Computed values

C4H9N (space group P21/c, #14) was studied in r²SCAN+rVV10, where its effective mass of electrons equals 1.21 mₑ.
Mn2GeI6 (space group C2/m, #12) was studied in rVV10, where its magnetization M equals 1.11 μB per atom.
Experimentally, TiCo (Pm-3m) has a Debye temperature of 400 K (from elastic constants, quoted from Siethoff). Within PET-OMat-S (machine-learned potential), B2 TiCo (space group Pm-3m, #221) is found to have a polycrystalline longitudinal elastic wave velocity v_l of 5.849 km/s, a speed of sound (shear waves, polycrystal) of 3.046 km/s and a Debye temperature from elastic constants of 428.8 K.
TaNb2MoC4 (space group Cm, #8) was studied in r2SCAN, where its minimum first-shell distance around Nb equals 2.187 angstrom and its first-shell Nb bond distance (max.) equals 2.308 angstrom.
Within LDA, La2Pt3Cd3 (space group Amm2, #38) is found to have an atomic volume of 21.5 A^3/atom.
ordered W0.75Mo0.25O3 (space group I4mm, #107) was studied in Hartree-Fock (remark: doubtful), where its extinction coefficient κ (λ = 589 nm) equals 0.000.
LaIr2Ga2 (space group I4/mmm) was studied in PBEsol, where its min. optical phonon freq. at Γ (imag. as negative) equals 93.09 cm-1.
Ti3RuCoCu (space group P4mm, #99) was studied in rev-vdW-DF2, where its mean density of states in a window of roughly ±0.4 eV centred on E_F equals 0.944 states/eV per atom.
BaSnScNbO6 (space group R3m, #160) was studied in SevenNet-0 (machine-learned potential), where its E_f equals -2.69 eV per atom.
TlAu2PO4 (space group I-42m, #121) (in the unit cell of KAu2PO4) was studied in PBEsol, where its median energy of optical excitations equals 4.445 eV.
Bi2SiN2O2 (space group P-3m1, #164) was studied in MACE-MPA-0 (machine-learned potential), where its min. optical phonon freq. at Γ (imag. as negative) equals 53.28 cm-1.
Within HSE06+D3, XeF2 (space group I4/mmm) (+1.5% uniaxial strain along [001], other dimensions held) is found to have a theoretical E_gap of 4.81 eV.
SrY3Mg4 (space group P4/mmm) was studied in mBEEF, where its mean density of states in a window of roughly ±0.2 eV centred on E_F equals 1.016 states/eV per atom.
Within PBEsol, ScTi4Al5 (space group P4/mmm, #123) (in the unit cell of ScTi4In5) (remark: doubtful) is found to have a magnetization M of 0.04 μB per atom.
Experiment gives unstrained WC (P-6m2) a volume of 10.38 Å³/atom (diffraction). hexagonal tungsten carbide (space group P-6m2, #187) (under uniaxial strain of +1.2% in the [1-100] direction) was studied in r2SCAN, where its atomic volume equals 10.5 A^3/atom.
Within rSCAN, Mn2CoIn (space group F-43m, #216) (+3.6% isotropic strain within the (001) plane) (remark: doubtful) is found to have a theoretical E_gap of 0.00 eV.
Within AM05, K2CdSnI6 (space group R3, #146) (remark: without LO-TO splitting) is found to have a highest Γ-point phonon frequency of 113 cm-1.
Within HSE06, IrCuZn6 (space group Pmm2, #25) is found to have a theoretical E_gap of 0.00 eV.
Within HSE06+D3, GeHF3 (space group P63) (at 8 GPa) (remark: doubtful: two programs disagree under rVV10) is found to have an effective mass of electrons of 2.82 mₑ.
Within r2SCAN, Mo4Rh8Co3Ni (space group Cm) is found to have a magnetization M of 0.29 μB per atom.
Within PBEsol, Lu2NbVO8 (space group C2, #5) is found to have a minimum first-shell distance around Lu of 2.233 angstrom and a first-shell Lu bond distance (max.) of 2.398 angstrom.
Gd2Mn2O7 (space group C2/m, #12) (in the unit cell of Gd2Ti2O7) was studied in r2SCAN, where its magnetization M equals 1.82 μB per atom.
Within HSE06, TiW2Al5 (space group P4/mmm, #123) is found to have an atomic volume of 15.1 A^3/atom.
CaPtAl4Ge2 (space group R-3m, #166) was studied in BEEF-vdW, where its atomic volume equals 20.4 A^3/atom.